Calculated properties

crystal  symmetry  case  functional  minimum direct energy gap E_g from HSE06-based G₀W₀ [eV]  minimum direct gap minus fundamental gap (G0W0 on HSE06) [eV]  expt.
RbHS  P4/nmm  start: HSE06  G0W0@HSE06  6.15  0.29  -
CsH7  P213  start: HSE06  G0W0@HSE06  6.47  0.01  -
Ba7O2(O2)5  I4mm  -  G0W0@HSE06  3.44  0.13  -
KMgP  P4/nmm  start: HSE06  G0W0@HSE06  3.09  0.05  -
SrNH  Pnma  start: HSE06  G0W0@HSE06  4.00  0.00  -
calcium peroxide (CaO2)  Immm  start: HSE06  G0W0@HSE06  6.67  0.57  -
CdInAlTe4  I-4  start: HSE06  G0W0@HSE06  2.58  0.00  -
Rb4OBr2  I4/mmm  -  G0W0@HSE06  2.98  0.00  -
Ta3Cl7  Cmce  start: HSE06  G0W0@HSE06  2.51  0.00  -
Y2Te2S  R-3m  start: HSE06  G0W0@HSE06  2.17  0.62  -
LiSr2AuP2  P-6m2  start: HSE06  G0W0@HSE06  0.35  0.00  -
SrMg2As2  P-3m1  -  G0W0@HSE06  2.84  0.33  -
KBa2ScS4  Cmmm  start: HSE06  G0W0@HSE06  3.74  0.00  -
Rb2Sn2O3  R-3m  start: HSE06  G0W0@HSE06  2.62  0.00  -
LaWO4Br  P-1  start: HSE06  G0W0@HSE06  5.93  0.54  -
antiperovskite potassium auride oxide  -  start: HSE06  G0W0@HSE06  2.23  0.06  -
CsHSe  P4/nmm  start: HSE06  G0W0@HSE06  5.17  0.20  -
Si  P41212  start: HSE06  G0W0@HSE06  2.44  0.44  Si (Fd-3m): smallest direct gap 3.4 eV (298 K, at Γ)
Ne2MoS2  P3m1  start: HSE06  G0W0@HSE06  2.50  0.00  -
KOsO4Cl  F-43m  -  G0W0@HSE06  4.88  0.03  -
LiTiPtIn  F-43m  start: HSE06  G0W0@HSE06  1.61  0.40  -
Rb2Pb(TeO3)2  R-3m  -  G0W0@HSE06  5.24  0.46  -
ThCr2Si2-type BaZn2P2  -  start: HSE06  G0W0@HSE06  1.25  0.42  -
KBiCl2F6  P63/mmc  -  G0W0@HSE06  5.98  0.00  -
KNaO  P4/nmm  start: HSE06  G0W0@HSE06  5.38  0.13  -
Au3P3H4  C2/c  start: HSE06  G0W0@HSE06  4.21  0.37  -
Li4SrAs2  R-3m  start: HSE06  G0W0@HSE06  2.72  0.64  -
CsAgO  Cmcm  -  G0W0@HSE06  3.47  0.09  -
BiClF8  Cmcm  -  G0W0@HSE06  7.15  0.00  -
Cs3Ag3P2  R-3m  start: HSE06  G0W0@HSE06  2.54  0.00  -
CsYHgO3  Cmcm  start: HSE06  G0W0@HSE06  4.67  0.09  -
cubic cesium cadmium bromide  -  start: HSE06  G0W0@HSE06  3.77  0.66  CsCdBr3 (P63/mmc): optical gap 4.1 eV (experimental value quoted from earlier work)